Computed values

HSE06 gives Ba2 O9 Sr2 Ta2 (space group P321) an average volume per atom of 15.2 Å³ per atom.
r²SCAN+U+rVV10 predicts that Cl6 Cu1 Mn1 Rb2 (space group Cmcm) has a ΔH_f of -1.65 eV atom⁻¹.
r²SCAN+D4 predicts that rhombohedral Sb2Te3 (space group R-3m) has a ΔH_f of -0.12 eV atom⁻¹. In experiments on it, the formation enthalpy is -58.9 kJ/mol, or -0.122 eV per atom (at 298 K, by electromotive force measurements).
r2SCAN predicts that Co15 Ni2 Y2 (space group R-3m) has an average volume per atom of 12.6 Å³ per atom.